| formula | space group | case | experiment | method | remark | result |
|---|---|---|---|---|---|---|
| trigonal HfZrCS | P3̄m1, No. 164 | neutral Cᵢ defect, periodic cell with 32 atoms | - | r²SCAN | - | largest shift of a host atom 0.650 Å |
| β-B₃Si | - | Mn_Si defect (site 1 of 2), 1 in every 16 substituted | undoped B3Si (Imma): band gap 2.0 eV (diffuse reflectance) | r2SCAN+rVV10 | - | calculated widest gap near the Fermi level 0.734 eV; calculated gap between filled and empty levels 0.734 eV |
| hexagonal FrZnAs | P6̄m2, No. 187 | Ga_Zn defect, 1 in every 12 substituted | - | PBEsol | - | substitution energy 0.46 eV |
| (100) orthorhombic TiW₂NbO₈ surface | Cmm2, No. 35 | t_film = 10.1 Å | - | BEEF-vdW | doubtful: it includes the strain energy of another functional's geometry | surface energy 1.12 J/m2 |
| orthorhombic Cd₂GeAs₄ | Pnma, No. 62 | Na_Cd defect, 1 in every 8 substituted | - | PET-OMAD-S (machine-learned potential) | - | substitution energy -0.23 eV |
| TiFe4Zn | F-43m | - | - | r²SCAN | doubtful | lattice constant a 6.761 Å |
| (110) cubic MgPtNiAl surface | F4̄3m, No. 216 | t_film = 12.8 Å | - | HSE06 | - | density of states within about 0.2 eV of the Fermi level 0.392 states/eV per atom |
| cubic Mo₃Zn₂N | P4₁32, No. 213 | P_N defect, 1 in every 4 substituted | - | r²SCAN | - | lattice constant a 6.881 Å; mean distance from the doped site to its 6 nearest neighbours 2.330 Å; change in volume per atom 4.971 % |
| (112̄0) hexagonal ordered Zr₀.₅Ti₀.₅B₂ surface | P6/mmm, No. 191 | t_film = 9.3 Å | - | PBEsol | - | work function 4.27 eV |
| monoclinic CsAgTeS₃ | P2₁/c, No. 14 | P_S defect (site 3 of 3), 1 in every 12 substituted | - | r²SCAN | - | net spin moment of the cell 1 μB; largest spin moment on one atom 0.368 μB |
| rhombohedral Co₅Pt₂Pd | R3m, No. 160 | Ni_Pt defect (site 1 of 2), 25% Ni-doped | - | r2SCAN+rVV10 | - | density of states within about 0.4 eV of the Fermi level 0.918 states/eV per atom; spin polarisation near the Fermi level -68.79 %; net spin moment of the cell 21.33 μB; largest spin moment on one atom 2.106 μB |
| orthorhombic TiIrSi | Pnma, No. 62 | Sn_Ir defect, 1 in every 8 substituted | - | OFR2 | - | density of states within about 0.4 eV of the Fermi level 0.591 states/eV per atom |
| Sc6RuCo | I4/mmm | - | - | MACE-MPA-0 (machine-learned potential) | - | bulk modulus 57 GPa |
| Cr2As | P4/nmm | (100) surface, 10.5 Å film | - | MS0 | doubtful | magnetic moment 0.66 μB/atom |
| trigonal Na₂ThF₆ | P3̄1m, No. 162 | - | - | PBEsol | without LO-TO splitting | highest zone-center phonon 511 cm-1 |
| monoclinic Ba₂CuAsO | P2₁/m, No. 11 | - | - | r²SCAN | doubtful | electron effective mass 0.42 m_e |
| ordered Hf₀.₅Ti₀.₅Se₁.₇₅Te₀.₂₅ | - | two-dimensional structure | - | r²SCAN | - | work function 5.30 eV |
| (101̄0) hexagonal La₃IrSn₃Ge₂ surface | P6̄2m, No. 189 | t_film = 6.6 Å | - | r²SCAN | - | work function 2.53 eV |
| AuCu2In4 | C2/m | - | - | PBEsol | - | elastic Debye temperature 211.8 K |
| (010) monoclinic BaSn₅Te₆ surface | C2/m, No. 12 | t_film = 20.4 Å | - | rev-vdW-DF2 | - | electron affinity 4.42 eV |
| Fe4Co2Pt5Ni5 | Amm2 | neutral Co-on-Ni antisite (site 4 of 4), 32-atom cell | - | r2SCAN+rVV10 | - | density of states within about 0.4 eV of the Fermi level 0.590 states/eV per atom; spin polarisation near the Fermi level -45.98 %; net spin moment of the cell 44.57 μB; largest spin moment on one atom 3.327 μB |
| tetragonal HfPd₂In | P4/mmm, No. 123 | neutral In_Pd defect, vs. pure elements, 32 atoms/cell | - | r²SCAN | - | formation energy 1.54 eV |
| Hf11WO3 | P1 | close pair | - | PBEsol | doubtful: the reference from which the result counts may be unsound | interaction energy of the pair (negative for attraction) -0.462 eV |
| Au3In3Sn2 | - | (110) film, about 10 Å thick ({110} on the underlying tetragonal axes) | - | PBEsol | - | calculated band gap 0.00 eV |
| trigonal ZrTaC₂ | P3m1, No. 156 | Hf_Ta defect (site 2 of 3), 1 in every 9 substituted | - | r2SCAN+SOC | - | density of states within about 0.4 eV of the Fermi level 0.245 states/eV per atom |
| Na4AgI5 | R-3m | - | - | HSE06 | - | calculated widest gap near the Fermi level 3.711 eV; calculated gap between filled and empty levels 3.711 eV |
| orthorhombic Ca₃SiO | Imma, No. 74 | C_Si defect, 1 in every 6 substituted | - | MS0 | doubtful: it includes the strain energy of another functional's geometry | substitution energy 3.45 eV |
| tetragonal CsK₂OsO₄ | I4̄m2, No. 119 | Ir_Os defect, 1 in every 4 substituted | - | r²SCAN | - | spin polarisation near the Fermi level 95.53 % |
| Zr6FeZn | C2/m | neutral Zn vacancy, 32-atom cell, from the pure elements | - | HSE06 | doubtful: it includes the strain energy of another functional's geometry | formation energy 1.58 eV |
| tetragonal Mg₂Y₃Ag | P4/mmm, No. 123 | neutral V_Ag defect, vs. pure elements, 24 atoms/cell | - | HSE06 | doubtful: it includes the strain energy of another functional's geometry | formation energy 1.65 eV |
| tetragonal TiPt₆In | P4/mmm, No. 123 | neutral Nᵢ defect, vs. pure elements, 32 atoms/cell | - | r²SCAN | - | formation energy 2.54 eV |
| ordered In₀.₂₅Ga₀.₇₅Se₀.₇₅S₀.₂₅ | - | neutral V_Se defect (next to 3 Ga) in a sheet, vs. pure elements, 48 atoms/cell | - | optB88-vdW | doubtful: it includes the strain energy of another functional's geometry | formation energy 2.60 eV |